DFT results

G0W0 with the Bethe-Salpeter equation (from r²SCAN) predicts that CsAcO2 (R-3m) has a computed E_g^opt (G0W0+BSE) of 4.02 eV, a lowest G₀W₀-BSE excitation energy at Q = 0 of 4.02 eV and a computed exciton binding energy included in the optical gap of 0.38 eV.
G0W0 with the Bethe-Salpeter equation (from r²SCAN) gives SrBePH (P4/nmm) a computed E_g^opt (G0W0+BSE) of 2.09 eV, a lowest G₀W₀-BSE excitation energy at Q = 0 of 2.09 eV and a computed exciton binding energy included in the optical gap of 0.16 eV.
G0W0 with the Wannier-Mott model (from r²SCAN) predicts that LiZn₂AlS₄ (I4̄2m) (remark: with the Wannier-Mott model standing in for that equation) has a computed E_g^opt (G0W0+BSE) of 4.64 eV.
G0W0 with the Bethe-Salpeter equation (from r²SCAN) gives Ba₂AlTaO₆ (barium aluminum tantalate) (Fm3̄m) a computed E_g^opt (G0W0+BSE) of 4.85 eV, a lowest G₀W₀-BSE excitation energy at Q = 0 of 4.85 eV and a computed exciton binding energy included in the optical gap of 0.85 eV.
G0W0 with the Bethe-Salpeter equation (from r²SCAN) predicts that KSeH (P2₁/m) has a computed E_g^opt (G0W0+BSE) of 4.43 eV, a lowest G₀W₀-BSE excitation energy at Q = 0 of 4.43 eV and a computed exciton binding energy included in the optical gap of 0.77 eV.
G0W0 with the Bethe-Salpeter equation (from r²SCAN) gives layered α-lithium aluminate (remark: estimated for the indirect exciton, with the direct one at 9.45 eV) a computed E_g^opt (G0W0+BSE) of 9.34 eV.
G0W0 with the Bethe-Salpeter equation (from r²SCAN) gives CaF₂·6H₂O (R3̄) a computed E_g^opt (G0W0+BSE) of 8.80 eV, a lowest G₀W₀-BSE excitation energy at Q = 0 of 8.83 eV and a computed exciton binding energy included in the optical gap of 1.22 eV.
G0W0 with the Bethe-Salpeter equation (from r²SCAN) gives ScHCl2 (P63/mmc) a computed E_g^opt (G0W0+BSE) of 4.44 eV, a lowest G₀W₀-BSE excitation energy at Q = 0 of 4.46 eV and a computed exciton binding energy included in the optical gap of 0.63 eV.
G0W0 with the Wannier-Mott model (from r²SCAN) gives RhVO₄ (rhodium vanadate) (I4₁md) (remark: with the Wannier-Mott model standing in for that equation) a computed E_g^opt (G0W0+BSE) of 0.66 eV.
G0W0 with the Bethe-Salpeter equation (from r²SCAN) gives RbBrO3 (R3m) a computed E_g^opt (G0W0+BSE) of 5.39 eV, a lowest G₀W₀-BSE excitation energy at Q = 0 of 5.39 eV and a computed exciton binding energy included in the optical gap of 1.38 eV.
G0W0 with the Bethe-Salpeter equation (from r²SCAN) gives Li₃Ga₂AlO₆ (C2/m) (remark: estimated for the indirect exciton, with the direct one at 7.39 eV) a computed E_g^opt (G0W0+BSE) of 7.07 eV.
G0W0 with the Wannier-Mott model (from r²SCAN) gives Lu₂InN₃ (P3̄m1) (remark: with the Wannier-Mott model standing in for that equation, estimated for the indirect exciton, with the direct one at 3.05 eV) a computed E_g^opt (G0W0+BSE) of 2.15 eV.
G0W0 with the Bethe-Salpeter equation (from r²SCAN) gives CaB4O7 (Pmn21) (remark: estimated for the indirect exciton, with the direct one at 9.74 eV) a computed E_g^opt (G0W0+BSE) of 9.36 eV.
G0W0 with the Bethe-Salpeter equation (from r²SCAN) predicts that Ga₄B₆O₁₅ (R3) (remark: estimated for the indirect exciton, with the direct one at 7.34 eV) has a computed E_g^opt (G0W0+BSE) of 7.02 eV.
G0W0 with the Bethe-Salpeter equation (from r²SCAN) predicts that Rb₂SiS₃ (C2/m) has a computed E_g^opt (G0W0+BSE) of 3.98 eV, a lowest G₀W₀-BSE excitation energy at Q = 0 of 4.07 eV and a computed exciton binding energy included in the optical gap of 1.16 eV.
G0W0 with the Bethe-Salpeter equation (from r²SCAN) predicts that Pb₂CrO₅ (basic lead chromate) (C2/m) (remark: estimated for the indirect exciton, with the direct one at 2.97 eV) has a computed E_g^opt (G0W0+BSE) of 2.74 eV. As measured, Pb2CrO5 (C2/m) has a band gap of 2.2 eV (film, spectral photoconductivity).
G0W0 with the Bethe-Salpeter equation (from r²SCAN) gives MgMoO₄ (magnesium molybdate) (F4̄3m) (remark: estimated for the indirect exciton, with the direct one at 4.58 eV) a computed E_g^opt (G0W0+BSE) of 4.42 eV. As measured, MgMoO4 (C2/m) has a band gap of 4.97 eV (single crystal, optical absorption edge).
G0W0 with the Bethe-Salpeter equation (from r²SCAN) predicts that Na2BO2(OH) (Pnma) has a computed E_g^opt (G0W0+BSE) of 6.55 eV, a lowest G₀W₀-BSE excitation energy at Q = 0 of 6.55 eV and a computed exciton binding energy included in the optical gap of 1.08 eV.
G0W0 with the Bethe-Salpeter equation (from r²SCAN) predicts that Cs₂HfO₃ (Cmcm) has a computed E_g^opt (G0W0+BSE) of 5.38 eV, a lowest G₀W₀-BSE excitation energy at Q = 0 of 5.39 eV and a computed exciton binding energy included in the optical gap of 0.87 eV.
G0W0 with the Bethe-Salpeter equation (from r²SCAN) gives Ca₂Ti₃O₈ (C2/m) (remark: estimated for the indirect exciton, with the direct one at 4.19 eV) a computed E_g^opt (G0W0+BSE) of 4.01 eV.
G0W0 with the Bethe-Salpeter equation (from r²SCAN) predicts that KCdBr₃ (R3̄) has a computed E_g^opt (G0W0+BSE) of 4.65 eV, a lowest G₀W₀-BSE excitation energy at Q = 0 of 4.72 eV and a computed exciton binding energy included in the optical gap of 0.78 eV.
G0W0 with the Bethe-Salpeter equation (from r²SCAN) gives K4SBr2 (R-3m) a computed E_g^opt (G0W0+BSE) of 3.71 eV, a lowest G₀W₀-BSE excitation energy at Q = 0 of 3.73 eV and a computed exciton binding energy included in the optical gap of 0.62 eV.
G0W0 with the Bethe-Salpeter equation (from r²SCAN) gives LiHSO₄ (lithium hydrogen sulfate) (P1) (remark: estimated for the indirect exciton, with the direct one at 8.33 eV) a computed E_g^opt (G0W0+BSE) of 8.18 eV.
G0W0 with the Bethe-Salpeter equation (from r²SCAN) gives LiMg2AlF8 (Cmm2) a computed E_g^opt (G0W0+BSE) of 11.00 eV, a lowest G₀W₀-BSE excitation energy at Q = 0 of 11.00 eV and a computed exciton binding energy included in the optical gap of 1.19 eV.